Compound	Space group	System	Method	Ionization energy [eV]	measured
HgZnS2	P3m1	(11-20) surface, 7.9 Å film	HSE06@PBE	6.6	-
(112̄0) Pb₂SeTe surface	#166	4.5 Å film	DFT (PBEsol)	4.8	-
AsPS₃	#14	sheet, 4 layers	r2SCAN+D4	5.8	-
tetragonal BiLaOS₂	-	sheet, 2 layers	PBE+D3(BJ)	5.2	-
BN	Fmm2	sheet, 5 layers	rev-vdW-DF2	6.0	-
(112̄0) AlAsGaSb surface	#156	6.3 Å film	DFT (PBEsol)	5.1	-
(100) alpha-H₂Mg surface	#136	6.7 Å film	DFT (PBEsol)	5.8	-
SnGeN2	Ima2	(010) surface, 7.7 Å film	DFT (PBEsol)	4.7	-
(112̄0) As₂BiGa₂In surface	#156	4.3 Å film	DFT (PBE)	5.0	-
C	Fd-3m	(111) surface, 4.1 Å film, hydrogen-capped	r2SCAN+rVV10	4.2	-
GaS	R3m	sheet, 1 layer	DFT-LDA	6.5	GaS (P63/mmc): ionisation energy = 6.5 eV (ultraviolet photoemission in ultrahigh vacuum)
InGaPAs	Cm	(010) surface, 4.1 Å film	PW91	5.2	-